{"compound": "Pb4MnSe4Te", "space_group": "I-4", "method": "DFT (PBEsol)", "maximum atom-resolved spin moment [Bohr magnetons]": 4.130}
{"compound": "monoclinic LiLa₂RuO₆", "space_group": "P2₁/c", "system": "ε_[100] = +2%, uniaxial", "method": "TASK", "maximum atom-resolved spin moment [Bohr magnetons]": 2.097, "lab value": "unstrained LiLa2RuO6 (P21/c): ordered moment 2.2 μB (for Ru, give or take 0.2, by neutron diffraction)"}
{"compound": "triclinic C₁₀H₆Br₂CuI₄N₂", "space_group": "P1̄", "method": "HSE06+D3(BJ)", "maximum atom-resolved spin moment [Bohr magnetons]": 0.613}
{"compound": "triclinic CuV₂O₆", "space_group": "P1̄", "system": "-2.4% (001) biaxial strain", "method": "r2SCAN meta-GGA", "maximum atom-resolved spin moment [Bohr magnetons]": 0.662, "strain energy [meV/atom]": 3.445, "mean in-plane stress σ∥ (positive = tensile) [GPa]": -2.025, "lab value": "unstrained CuV2O6 (triclinic, P-1): ordered moment 0.72 μB (for Cu, 0 K, powder neutron diffraction with NMR extrapolation)"}